Computed values

Within PET-OMat-S (machine-learned potential), Th2BiN2 (I4/mmm) is found to have a mean atomic volume of 23.7 Å3/atom. As measured, it has a volume of 22.62 Å³/atom (diffraction).
Within PBE+D3(BJ), InBP2 (R3m) (at 4.5 GPa) is found to have a density of states at the Fermi level of 0.169 states/eV per atom and a Fermi-surface average of vF of 4.643 10⁵ m/s.